Calculated properties

| crystal | space group | case | observed | method | cell volume per atom [Å^3/atom] |
|---|---|---|---|---|---|
| Fe3Co3Mg2C2 | P4mm | uniaxial strain ε = +1% along [110] | - | SevenNet-0 (machine-learned potential) | 11 |
| rock-salt sodium hydride | - | ε_biax = -2.25% in the (001) plane | unstrained NaH (Fm-3m): volume = 14.53 Å³/atom (diffraction) | PBE+D4 | 13 |